{"formula": "Ta3AlC2", "sg": "P63/mmc", "case": "+1.5% uniaxial strain along [1-100], other dimensions held", "xc": "AM05", "density of states within about 0.4 eV of the Fermi energy [states/eV per atom]": 0.211}
{"formula": "tetragonal PbTiO3", "sg": "P4mm", "case": "biaxial ε∥ = +1%, (110) plane", "xc": "DFT-PBEsol", "cell volume per atom [Å³ per atom]": 12.9, "observed": "unstrained PbTiO3 (P4mm): volume = 12.66 Å³/atom (90 K, diffraction)"}
{"formula": "AuCu", "sg": "P-6m2", "xc": "SCAN", "density of states within about 0.2 eV of the Fermi energy [states/eV per atom]": 0.298, "⟨vF⟩ [10⁵ m/s]": 11.35}
{"formula": "Sc3IrIn2Al3", "sg": "P-62m", "xc": "DFT-HSE06", "density of states within about 0.2 eV of the Fermi energy [states/eV per atom]": 0.303}
{"formula": "ordered CaAuAs0.25P0.75", "sg": "Fmm2", "xc": "PET-OMAD-S (machine-learned potential)", "cell volume per atom [Å³ per atom]": 20.9}
{"formula": "ZrTiPd", "sg": "P4/nmm", "case": "biaxial ε∥ = +0.8%, (001) plane", "xc": "rev-vdW-DF2", "density of states within about 0.2 eV of the Fermi energy [states/eV per atom]": 0.806, "elastic strain energy [meV per atom]": 0.573, "average of the two in-plane principal stresses (tension taken as positive) [GPa]": 0.936}
{"formula": "K2Na2MgZn3P4", "sg": "Fmm2", "xc": "DFT-r2SCAN", "lowest ω_opt(Γ) (< 0 if imaginary) [1/cm]": 95.13}
{"formula": "2H-MoTe2", "sg": "P63/mmc", "xc": "DFT (LDA)", "cell volume per atom [Å³ per atom]": 24.1, "observed": "volume = 24.96 Å³/atom (diffraction)"}
{"formula": "GeSe2O6", "sg": "P21/c", "case": "biaxial ε∥ = +1%, (100) plane", "xc": "DFT-PBEsol", "cell volume per atom [Å³ per atom]": 14.2}
{"formula": "LaYPt2", "sg": "Amm2", "xc": "MACE-MPA-0 (machine-learned potential)", "Hill shear modulus [GPa]": 26.89, "modulus of elasticity (Hill average) [GPa]": 73.15, "isotropic Poisson ratio (VRH)": 0.360, "longitudinal wave speed cL in a polycrystal [km s⁻¹]": 3.399, "transverse wave speed cT in a polycrystalline solid [km s⁻¹]": 1.588, "elastic Debye temperature θD [K]": 184.4}
{"formula": "WNi3Zn2", "sg": "P4/mmm", "xc": "r²SCAN-L", "cell volume per atom [Å³ per atom]": 12.3}
{"formula": "Ca5B3O9F", "sg": "Cm", "case": "-1.5% uniaxial strain along [010]", "xc": "DFT-PBEsol", "cell volume per atom [Å³ per atom]": 12.3, "observed": "unstrained Ca5B3O9F (Cm): volume = 12.59 Å³/atom (diffraction)"}